Computed values

Q: What does GGA-PBEsol give for rhombohedral ordered HgS0.6Se0.2Te0.2 (space group R3m) (remark: without LO-TO splitting)?
A: The highest optical phonon frequency at Γ is 268 cm-1.

Task: estimate the HSE result for tetragonal In2SeI4 (space group I4/mmm) (remark: without LO-TO splitting).
Answer: highest optical phonon frequency at Γ 133 cm-1

Q: What does PBEsol0 give for monoclinic Hf2N2O (space group C2/m) (remark: without LO-TO splitting)?
A: The highest optical phonon frequency at Γ is 709 cm-1.

Task: estimate the HISS result for rock-salt CdS (+1% (110) biaxial strain, out-of-plane dimension fixed) (remark: without LO-TO splitting).
Answer: highest optical phonon frequency at Γ 118 cm-1
As measured, CdS (F-43m) has a highest zone-centre phonon of 246 cm⁻¹ (film, 4.1 nm, 100 K, in situ resonant Raman).

Q: What does PET-MAD-S 1.6 (machine-learned potential) give for tetragonal IrAu3 intermetallic (space group I4/mmm) (remark: without LO-TO splitting)?
A: The highest optical phonon frequency at Γ is 166 cm-1.

Task: estimate the HSE result for tetragonal ordered IrIn0.5Ga0.5 (space group P4/mmm) (remark: without LO-TO splitting).
Answer: highest optical phonon frequency at Γ 235 cm-1

Q: What does r²SCAN give for orthorhombic ordered Ba0.5Sr0.5Zn2InGa (space group Amm2) (in the BaSrMg4In2Ga2 lattice) (remark: without LO-TO splitting)?
A: The highest optical phonon frequency at Γ is 158 cm-1.

Q: What does SevenNet-l3i5 (machine-learned potential) give for TaW2Ru (space group C2/m) (remark: without LO-TO splitting)?
A: The highest optical phonon frequency at Γ is 211 cm-1.

Task: estimate the MACE-MPA-0+D3(BJ) (machine-learned potential) result for monoclinic POFCl2 (space group P21/c) (pressurized to 2 GPa) (remark: without LO-TO splitting).
Answer: highest optical phonon frequency at Γ 1250 cm-1

Q: What does r²SCAN give for HgGa4Sb4Te (space group R3m) (-1% uniaxial strain along [11-20]) (remark: without LO-TO splitting)?
A: The highest optical phonon frequency at Γ is 223 cm-1.

Q: What does GGA-PBEsol give for La3ScO (space group Pm-3m) (remark: without LO-TO splitting)?
A: The highest optical phonon frequency at Γ is 321 cm-1.

Q: What does PET-OMAD-S (machine-learned potential) give for monoclinic B2Al2PSb2As (space group C2) (remark: without LO-TO splitting)?
A: The highest optical phonon frequency at Γ is 599 cm-1.

Q: What does r²SCAN give for orthorhombic ordered Sc0.75Al0.25N (space group Cmmm) (remark: without LO-TO splitting)?
A: The highest optical phonon frequency at Γ is 710 cm-1.

Q: What does GGA-PBEsol give for rhombohedral cadmium cobalt oxide CdCo3O4 (space group R-3m) (remark: not the ground state; without LO-TO splitting)?
A: The highest optical phonon frequency at Γ is 422 cm-1.

Q: What does r²SCAN give for tetragonal titanium silicide TiSi (space group P4/mmm) (remark: without LO-TO splitting)?
A: The highest optical phonon frequency at Γ is 368 cm-1.

Task: estimate the rVV10 result for orthorhombic InSbS3 (space group Cmc21) (remark: without LO-TO splitting).
Answer: highest optical phonon frequency at Γ 293 cm-1

Q: What does PET-MAD-S 1.6 (machine-learned potential) give for rhombohedral ordered Mg0.8Zn0.2Te (space group R3m) (remark: without LO-TO splitting)?
A: The highest optical phonon frequency at Γ is 298 cm-1.

Task: estimate the r²SCAN result for monoclinic RhPt5 intermetallic (space group C2/m) (+3.6% [100] uniaxial strain) (remark: without LO-TO splitting).
Answer: highest optical phonon frequency at Γ 201 cm-1

Q: What does PET-OMAD-S (machine-learned potential) give for trigonal Mg3Zn3S5Se (space group P3m1) (remark: without LO-TO splitting)?
A: The highest optical phonon frequency at Γ is 402 cm-1.

Q: What does HSE give for Zn2SnSiAs4 (space group I-42m) (+1.6% biaxial strain in the (001) plane, other dimensions held) (remark: without LO-TO splitting)?
A: The highest optical phonon frequency at Γ is 398 cm-1.

Task: estimate the HSE result for SrScAg5 (space group I-4m2) (remark: without LO-TO splitting).
Answer: highest optical phonon frequency at Γ 216 cm-1

Q: What does PBEsol+D3 give for tetragonal Na2SbO3F (space group I4mm) (remark: without LO-TO splitting)?
A: The highest optical phonon frequency at Γ is 711 cm-1.

Q: What does r²SCAN give for KSiO2H (space group Cmcm) (remark: without LO-TO splitting)?
A: The highest optical phonon frequency at Γ is 2177 cm-1.

Task: estimate the GGA-PBEsol result for rhombohedral ordered AlAs0.4Sb0.6 (space group R-3m) ((11-20) biaxial strain, ε = -3%) (remark: without LO-TO splitting).
Answer: highest optical phonon frequency at Γ 297 cm-1

Task: estimate the PET-OMAD-S (machine-learned potential) result for rhombohedral ordered In0.5Ga0.5P0.25As0.75 (space group R3m) (+3% (10-10) biaxial strain, out-of-plane dimension fixed) (remark: without LO-TO splitting).
Answer: highest optical phonon frequency at Γ 296 cm-1

Task: estimate the GGA-PBEsol result for SrTiSb (space group I4/mmm) (+1% biaxial strain in the (110) plane, other dimensions held) (remark: without LO-TO splitting).
Answer: highest optical phonon frequency at Γ 221 cm-1

Task: estimate the r²SCAN result for InMoO4F (space group C2/m) (+3% uniaxial strain along [001], other dimensions held) (remark: without LO-TO splitting).
Answer: highest optical phonon frequency at Γ 990 cm-1

Task: estimate the PET-OMat-S (machine-learned potential) result for tetragonal calcium gold copper germanide CaAuCuGe2 (space group I-4m2) (remark: without LO-TO splitting).
Answer: highest optical phonon frequency at Γ 240 cm-1

Task: estimate the PET-OMat-S+D3(BJ) (machine-learned potential) result for monoclinic IO2F (space group Cc) (remark: without LO-TO splitting).
Answer: highest optical phonon frequency at Γ 853 cm-1

Task: estimate the PET-OMat-S (machine-learned potential) result for tetragonal Zr4PdAg intermetallic (space group P4/mmm) (remark: without LO-TO splitting).
Answer: highest optical phonon frequency at Γ 196 cm-1

Q: What does GGA-PBEsol give for trigonal copper zirconium arsenide Cu2ZrAs2 (space group P-3m1) (remark: without LO-TO splitting)?
A: The highest optical phonon frequency at Γ is 247 cm-1.

Task: estimate the optB88-vdW result for monoclinic TiPtSSe3 (space group Pm) ((100) biaxial strain, ε = +1.5%) (remark: without LO-TO splitting).
Answer: highest optical phonon frequency at Γ 395 cm-1